With PET-OMat-S (machine-learned potential), we obtain for HfZrTiN3 in P3m1, trigonal a bulk modulus of 243 GPa.

With SevenNet-0+D3(BJ) (machine-learned potential), we obtain for PbLa2ZrO6 in P21/c a bulk modulus of 83 GPa.

With GFN1-xTB (tight binding), we obtain for GaP in P-6m2, hexagonal a bulk modulus of 74 GPa. As measured, GaP (F-43m) has a bulk modulus of 88.7 GPa.

With MACE-MPA-0 (machine-learned potential), we obtain for InSc3O6 in R3, rhombohedral a bulk modulus of 164 GPa.

Calculations on R8 Si in R-3, rhombohedral with PBE yield a bulk modulus of 80 GPa. Experimentally, it has a bulk modulus of 108 GPa (Si-XII (r8), pressure derivative fixed at 5, compression).

With PBE, we obtain for Ga2AlP3 in Imm2 a bulk modulus of 79 GPa.

Calculations on B4SbAs2P in P-42m, tetragonal with PET-OMat-S (machine-learned potential) yield a bulk modulus of 122 GPa.

With PET-OMat-S+D3(BJ) (machine-learned potential), we obtain for Si2N2O in Cmc21 a bulk modulus of 99 GPa.

With SevenNet-0 (machine-learned potential), we obtain for Ta6CN2 in P312, trigonal a bulk modulus of 281 GPa.

With PBEsol, we obtain for orthorhombic InS in Pnnm, orthorhombic a bulk modulus of 33 GPa.

Calculations on LiMgPdSn in F-43m with PBEsol yield a bulk modulus of 83 GPa.

With MACE-MPA-0 (machine-learned potential), we obtain for Ru3NiSi8 in Pmmm (remark: doubtful: it relaxed to a cell whose proportions differ from the given one's by over 8%) a bulk modulus of 170 GPa.

With PET-OMAD-S (machine-learned potential), we obtain for MgAl2S2Se2 in I41md, tetragonal a bulk modulus of 73 GPa.

With MACE-MPA-0 (machine-learned potential), we obtain for KSrNb2O6 in P4/mmm, tetragonal a bulk modulus of 162 GPa.